DFT results

When Pt<sub>5</sub>PdCo<sub>6</sub> in Immm, No. 71 (+1.6% biaxial strain in the (001) plane) is calculated with GGA-PBEsol, the lattice constant a is 3.812 angstrom, the lattice parameter b is 7.450 angstrom, the c is 11.06 angstrom, the ρ is 15.17 g cm⁻³, the mean nearest-neighbor separation is 2.616 angstrom and the shortest Pd–neighbor distance in the first coordination shell is 2.624 angstrom.

When In<sub>7</sub>AlN<sub>4</sub>P<sub>4</sub> in P3m1, No. 156 is calculated with r2SCAN meta-GGA, the lattice constant a is 3.811 angstrom, the c is 25.06 angstrom, the ρ is 5.324 g cm⁻³ and the mean nearest-neighbor separation is 2.269 angstrom.

We ran r2SCAN+rVV10 on C<sub>10</sub>H<sub>14</sub>FeN<sub>4</sub>O<sub>12</sub> in P-1, No. 2 (at 8 GPa) (remark: doubtful: two programs disagree under rVV10) and found that its lattice constant a is 4.755 angstrom, its lattice parameter b is 7.056 angstrom, its c is 8.991 angstrom, its shortest Fe–neighbor distance in the first coordination shell is 1.985 angstrom and its largest Fe–ligand distance in the first coordination shell is 2.082 angstrom. As measured, C10H14FeN4O12 (P-1) has a = 5.036, b = 9.626, c = 8.128 Å (292 K, X-ray diffraction, on the paper's own axes).

We ran r2SCAN meta-GGA on CaHfN2O8 in P-3 and found that its lattice constant a is 4.590 angstrom, its c is 7.103 angstrom, its ρ is 4.799 g cm⁻³ and its mean nearest-neighbor separation is 1.529 angstrom.

We ran HSE06 hybrid DFT on Pd<sub>3</sub>ZnO<sub>6</sub> in Cmmm, No. 65 (-1% uniaxial strain along [010]) and found that its lattice constant a is 7.117 angstrom, its lattice parameter b is 9.786 angstrom, its c is 3.099 angstrom, its ρ is 7.396 g cm⁻³, its mean nearest-neighbor separation is 1.985 angstrom and its shortest O–neighbor distance in the first coordination shell is 1.941 angstrom.

When CsRb<sub>3</sub>Cd<sub>4</sub>O<sub>2</sub>Se<sub>4</sub> in P1, No. 1 is calculated with r2SCAN meta-GGA, the lattice constant a is 7.002 angstrom, the lattice parameter b is 7.583 angstrom, the c is 8.653 angstrom, the ρ is 5.016 g cm⁻³ and the mean nearest-neighbor separation is 2.540 angstrom.

We ran r2SCAN meta-GGA on ilmenite NiTiO3 in R-3 (remark: not the ground state) and found that its lattice constant a is 5.024 angstrom, its c is 13.73 angstrom, its ρ is 5.131 g cm⁻³ and its mean nearest-neighbor separation is 1.901 angstrom. In experiments on NiTiO3 (R-3), a = 5.028, c = 13.767 Å (single crystal, 100 K, single-crystal X-ray diffraction) and the density is 5 g/cm³ (hexagonal, 298 K).

When NaLiBeGeSe<sub>4</sub> in I-4, No. 82 (+0.5% uniaxial strain along [001]) is calculated with HSE06 hybrid DFT, the lattice constant a is 6.203 angstrom, the c is 9.624 angstrom, the ρ is 3.834 g cm⁻³, the mean nearest-neighbor separation is 2.385 angstrom, the shortest Se–neighbor distance in the first coordination shell is 2.249 angstrom and the largest Se–ligand distance in the first coordination shell is 2.827 angstrom.

We ran r2SCAN+D3(BJ) on In<sub>2</sub>SeS in P-6m2, No. 187 (+2% biaxial strain in the (0001) plane) and found that its lattice constant a is 4.025 angstrom, its c is 16.39 angstrom, its ρ is 4.919 g cm⁻³, its mean nearest-neighbor separation is 2.602 angstrom, its shortest In–neighbor distance in the first coordination shell is 2.560 angstrom and its largest In–ligand distance in the first coordination shell is 2.798 angstrom.

We ran r2SCAN meta-GGA on Ta<sub>3</sub>Rh<sub>5</sub> in Cmmm, No. 65 (+1.2% biaxial strain in the (010) plane) and found that its lattice constant a is 7.666 angstrom, its lattice parameter b is 8.019 angstrom, its c is 4.011 angstrom, its ρ is 14.24 g cm⁻³, its mean nearest-neighbor separation is 2.693 angstrom and its shortest Ta–neighbor distance in the first coordination shell is 2.656 angstrom.

We ran r2SCAN meta-GGA on Pt<sub>2</sub>In in P6<sub>3</sub>/mmc, No. 194 (+1% biaxial strain in the (0001) plane) and found that its lattice constant a is 4.593 angstrom, its c is 5.628 angstrom, its ρ is 16.31 g cm⁻³, its mean nearest-neighbor separation is 2.706 angstrom, its shortest Pt–neighbor distance in the first coordination shell is 2.652 angstrom and its largest Pt–ligand distance in the first coordination shell is 3.002 angstrom.

When Ge<sub>3</sub>Te<sub>4</sub> in R-3m, No. 166 (at 1 GPa) is calculated with r2SCAN+rVV10, the lattice constant a is 3.979 angstrom, the c is 40.98 angstrom, the ρ is 6.458 g cm⁻³, the mean nearest-neighbor separation is 2.810 angstrom, the shortest Ge–neighbor distance in the first coordination shell is 2.764 angstrom and the largest Ge–ligand distance in the first coordination shell is 3.049 angstrom.